Calculated properties

When tetragonal MgNiO<sub>2</sub> (P4/nmm) is calculated with r2SCAN+U, the largest atom-resolved magnetic moment is 1.66 μ_B, the magnetization is 0.00 T and the energy of the lowest non-ferromagnetic order relative to the ferromagnetic state is -77 meV per magnetic atom.
When tetragonal B<sub>2</sub>Fe<sub>5</sub>Si (I4/mcm) is calculated with r2SCAN meta-GGA, the largest atom-resolved magnetic moment is 2.57 μ_B, the magnetization is 1.66 T, the absolute DOS spin polarization at E<sub>F</sub> is 38 % and the energy of the lowest non-ferromagnetic order relative to the ferromagnetic state is 32 meV per magnetic atom. In experiments on it, the saturation moment per atom is 1.133 μB (tetragonal Cr5B3 type, ceramic, 5 K, SQUID magnetometry).
We ran r2SCAN+U on perovskite-type CdO<sub>3</sub>V and found that its largest atom-resolved magnetic moment is 0.79 μ_B, its magnetization is 0.00 T and its energy of the lowest non-ferromagnetic order relative to the ferromagnetic state is -19 meV per magnetic atom.
When rhombohedral CoMn<sub>6</sub>NiP<sub>24</sub>Th<sub>2</sub> (R-3) is calculated with r2SCAN meta-GGA, the largest atom-resolved magnetic moment is 1.37 μ_B, the magnetization is 0.07 T, the absolute DOS spin polarization at E<sub>F</sub> is 98 % and the energy of the lowest non-ferromagnetic order relative to the ferromagnetic state is 15 meV per magnetic atom.
When cubic tricobalt tetraselenide is calculated with r2SCAN meta-GGA (remark: the magnetic order is undecided), the largest atom-resolved magnetic moment is 2.05 μ_B and the magnetization is 0.00 T.
When NbO2 (Pnma) is calculated with r2SCAN meta-GGA, the largest atom-resolved magnetic moment is 0.46 μ_B, the magnetization is 0.31 T, the absolute DOS spin polarization at E<sub>F</sub> is 100 % and the energy of the lowest non-ferromagnetic order relative to the ferromagnetic state is 13 meV per magnetic atom.
We ran r2SCAN meta-GGA on CuAu-I-type MnPd and found that its largest atom-resolved magnetic moment is 4.12 μ_B, its magnetization is 0.00 T, its absolute DOS spin polarization at E<sub>F</sub> is 0.00 % and its energy of the lowest non-ferromagnetic order relative to the ferromagnetic state is -170 meV per magnetic atom. In experiments on MnPd (CuAuI type, P4/mmm), the ordered moment is 4.4 μB (for Mn, 298 K, neutron diffraction).
When cubic AlCo<sub>8</sub>Ge<sub>8</sub>Ta<sub>7</sub> (F-43m) is calculated with r2SCAN meta-GGA, the largest atom-resolved magnetic moment is 0.20 μ_B, the magnetization is 0.05 T, the absolute DOS spin polarization at E<sub>F</sub> is 32 % and the energy of the lowest non-ferromagnetic order relative to the ferromagnetic state is 7.2 meV per magnetic atom.
When rhombohedral CaNiO<sub>2</sub> (R-3m) is calculated with r2SCAN+U, the largest atom-resolved magnetic moment is 1.70 μ_B, the magnetization is 0.00 T and the energy of the lowest non-ferromagnetic order relative to the ferromagnetic state is -1 meV per magnetic atom.
We ran r2SCAN meta-GGA on orthorhombic vanadium monoxide (Cmcm) and found that its largest atom-resolved magnetic moment is 2.02 μ_B and its magnetization is 0.00 T.
We ran r2SCAN meta-GGA on hexagonal lanthanum monotelluride (P-6m2) (remark: the magnetic order is undecided) and found that its largest atom-resolved magnetic moment is 0.34 μ_B, its magnetization is 0.15 T, its absolute DOS spin polarization at E<sub>F</sub> is 16 % and its energy of the lowest non-ferromagnetic order relative to the ferromagnetic state is -0.2 meV per magnetic atom.
We ran HSE06 hybrid DFT on Chevrel-phase Mo<sub>6</sub>S<sub>8</sub>U and found that its largest atom-resolved magnetic moment is 1.95 μ_B and its magnetization is 0.00 T.
When monoclinic Cr<sub>2</sub>O<sub>14</sub>SbTaY<sub>4</sub> (C2/m) is calculated with r2SCAN+U (remark: the magnetic order is undecided), the largest atom-resolved magnetic moment is 2.48 μ_B, the magnetization is 0.26 T and the energy of the lowest non-ferromagnetic order relative to the ferromagnetic state is 0.0 meV per magnetic atom.
When orthorhombic FeKO<sub>4</sub>Pt (Pnma) is calculated with r2SCAN+U, the largest atom-resolved magnetic moment is 3.85 μ_B, the magnetization is 0.00 T and the energy of the lowest non-ferromagnetic order relative to the ferromagnetic state is -27 meV per magnetic atom.
We ran r2SCAN+U on tetragonal Mo<sub>2</sub>O<sub>6</sub>Ta (P4<sub>2</sub>nm) and found that its largest atom-resolved magnetic moment is 1.69 μ_B and its magnetization is 0.00 T.
We ran r2SCAN+U on tetragonal BaFMoO<sub>2</sub> (P4/mmm) and found that its largest atom-resolved magnetic moment is 1.64 μ_B, its magnetization is 0.00 T and its energy of the lowest non-ferromagnetic order relative to the ferromagnetic state is -224 meV per magnetic atom.